Calculated properties

According to WC, a (110)-oriented film of CoSi₂ (thickness of about 10 Å, with substitution of the outermost Co by W) has a WF of 4.93 eV.
According to PBE, the (11-20) surface of TaInS2 (space group P-6m2) (5.0 Å film) has a mean nearest-neighbour (NN) spacing of 2.543 Å, a film thickness measured between the outermost atomic centers of 3.617 Å and a smallest interatomic separation of 2.369 Å.
At the r2SCAN level, a SrGaSiH(112̄0) slab (space group P3m1) (6.3 Å thick) (remark: doubtful) shows a smallest interatomic separation of 1.631 Å.
According to PBE, a wurtzite ZnS(101̄0) slab (9.8 Å thick) (remark: doubtful: it includes the strain energy of another functional's geometry) has a surface energy γ of 0.38 J/m2.
According to PBE, SiC₃ (space group P4̄m2) (remark: doubtful: it includes the strain energy of another functional's geometry) has a ΔE_mix vs. Fd3̄m C and Fd3̄m Si of 404.3 meV/atom.
Experimentally, GeSe2 (orthorhombic) has a density of 4.345 g/cm³. At the PBEsol level, GeSe₂ (space group Fdd2) shows a cell parameter a of 12.40 Å, a b-axis lattice constant of 23.55 Å, a lattice constant c of 7.081 Å, a volumetric mass density of 4.445 g cm⁻³, a mean nearest-neighbour (NN) spacing of 2.374 Å and a smallest interatomic separation of 2.368 Å.
Experimentally, Al2O3 (C2/m) has a band gap of 7.4 eV (θ). According to PBE+D3(BJ), θ-Al₂O₃ (space group C2/m) has a calculated energy gap of 4.62 eV.
According to HSE06, Gd₂LuScO₆ (space group P2₁/c) has a largest on-site spin moment of 6.866 μ_B.
According to PBE, a PtCoO₂ delafossite(112̄0) slab (8.4 Å thick) has a mean density of states in a window of roughly ±0.2 eV centred on EF of 0.507 states/eV per atom.
According to PBE, the (110) surface of HfZrC2 (space group P4/mmm) (9.4 Å film) has a surface energy γ of 1.68 J/m2.
At the PBEsol level, ThRu2B2 (space group Fddd) shows a mean density of states in a window of roughly ±0.2 eV centred on EF of 0.317 states/eV per atom.
According to HSE06@PBE, a Cd₂HgTe₃(100) slab (space group I4̄m2) (4.7 Å thick) has a calculated energy gap of 2.19 eV.
According to MACE-MPA-0 (machine-learned potential), a PbSiC₂(112̄0) slab (space group R3m) (5.1 Å thick) has a surface energy γ of 0.69 J/m2.
At the PBE level, the (100) surface of BaSeO3 (space group P21/m) (8.9 Å film) shows a valence band maximum below the vacuum level of 4.99 eV.
According to MEAM (force field), a MnFe(110) slab (space group Pm3̄m) (9.7 Å thick) has a surface energy γ of 1.86 J/m2.
According to PBE, WSiC₂ (space group P3m1) has a mean density of states in a window of roughly ±0.4 eV centred on EF of 0.351 states/eV per atom.
According to PBEsol, Sr₂TiSnO₆ (space group I4/m) has a cell parameter a of 5.575 Å, a lattice constant c of 8.024 Å, a volumetric mass density of 5.831 g cm⁻³, a mean nearest-neighbour (NN) spacing of 2.087 Å and a smallest interatomic separation of 1.950 Å.
When NiAl (Pm-3m) is measured, the volume is 11.96 Å³/atom (diffraction). At the EAM (force field) level, NiAl (space group R3̄m) shows a mean atomic volume of 12.2 Å³ per atom.
At the PET-OMat-S (machine-learned potential) level, a PtAu(101̄0) slab (space group R3̄m) (6.5 Å thick) shows a surface energy γ of 1.25 J/m2.
According to r2SCAN, the (100) surface of TiPtSi2 (space group Pmn21) (6.0 Å film) has a mean density of states in a window of roughly ±0.2 eV centred on EF of 0.566 states/eV per atom.
At the PBE level, a tantalum-on-titanium substitution (Ta_Ti) (site 3 of 3) in VTi₃Si₄ (space group Pmmm) (1 out of 12) shows a mean density of states in a window of roughly ±0.4 eV centred on EF of 0.626 states/eV per atom.
According to LDA, ordered LiBr₀.₅Cl₀.₅ (space group P4/mmm) has a B0 of 36 GPa.
At the PBE level, Ta5NbSb2 (space group P-4m2) shows an enthalpy of formation of -0.12 eV per atom.
According to PBEsol, a rutile VO₂(100) slab (9.1 Å thick) has a mean nearest-neighbour (NN) spacing of 1.825 Å, a film thickness measured between the outermost atomic centers of 8.743 Å and a smallest interatomic separation of 1.742 Å.
According to PBEsol, a beta-Ga₂O₃(100) slab (6.1 Å thick) has a valence band maximum below the vacuum level of 7.10 eV.
According to PBE, an ordered In₀.₆Ga₀.₄As₀.₆Sb₀.₄(112̄0) slab (space group R3m) (6.6 Å thick) has a valence band maximum below the vacuum level of 4.83 eV.
At the r2SCAN level, a neutral gallium-on-antimony antisite defect (Ga_Sb) in ordered Ga₀.₅Al₀.₅Sb (space group C2/m) (32-atom supercell, referenced to the pure elements) (remark: doubtful) shows an energy of formation of 0.22 eV.
According to PBE, the (010) surface of Pd2GeSi (space group Pmc21) (12.6 Å film) has a surface energy γ of 1.40 J/m2.
As measured, NbN (phase not stated) has a work function of 3.92 eV. According to RPBE, the (11-20) surface of WC-type NbN (space group P-6m2) (14.8 Å film) has a WF of 3.93 eV.
At the PBE level, a neutral Sn vacancy in NiAs-type SnCu (space group P63/mmc) (32-atom cell) shows a mean density of states in a window of roughly ±0.4 eV centred on EF of 0.320 states/eV per atom.
According to r2SCAN, HfTaNbTiO8 (space group Cmm2) (remark: doubtful: it includes the strain energy of another functional's geometry) has an enthalpy of formation of -3.18 eV per atom.
According to PBEsol, the (11-20) surface of Ge2SiC (space group P3m1) (3.5 Å film) has a mean density of states in a window of roughly ±0.2 eV centred on EF of 0.136 states/eV per atom.